Formula  Symmetry  Case  Functional  Result  observed
Pd2GeBi  Cm  uniaxial strain ∥ [100]: -0.5%  DFT-PBE  unit cell dimension a 7.018 Å; lattice parameter b 8.529 Å; unit-cell parameter c 5.434 Å; ρ 10.58 g/cc; average nearest-neighbor distance 2.714 Å; minimum first-shell distance around Ge 2.633 Å  -
BaMnSb2  I4/mmm  under biaxial strain of +0.5% in the (001) plane  DFT-PBE  unit cell dimension a 4.482 Å; unit-cell parameter c 24.44 Å; ρ 5.897 g/cc; average nearest-neighbor distance 3.057 Å; minimum first-shell distance around Sb 2.739 Å; d_max from Sb to its first coordination shell 3.169 Å  unstrained BaMnSb2 (I4/mmm): a = 4.53, c = 24.34 Å (diffraction)
Ti2GaSeS2  C2  -1.2% uniaxial strain along [010]  DFT-PBEsol  unit cell dimension a 7.509 Å; lattice parameter b 5.861 Å; unit-cell parameter c 4.658 Å; ρ 5.289 g/cc; average nearest-neighbor distance 2.470 Å; minimum first-shell distance around Ga 2.466 Å  -
hexagonal ErSi2  -  -  DFT-PBEsol  unit cell dimension a 4.008 Å; unit-cell parameter c 3.825 Å; ρ 6.971 g/cc; average nearest-neighbor distance 2.544 Å; minimum first-shell distance around Si 2.314 Å; d_max from Si to its first coordination shell 2.314 Å  a = 3.799, c = 4.089 Å (AlB2 type), density 7.31 g/cm³ (X-ray density)